First-principles data

B27 iron monoboride, spins antiparallel between neighbouring (010) planes | GGA-PBEsol | average volume per atom 8 Å³/atom; vs measured: FeB (Pnma): volume = 8.23 Å³/atom (300 K, diffraction)
kappa-carbide AlFe3C, +0.75% uniaxial deformation along [001] | GGA-PBEsol | average volume per atom 10 Å³/atom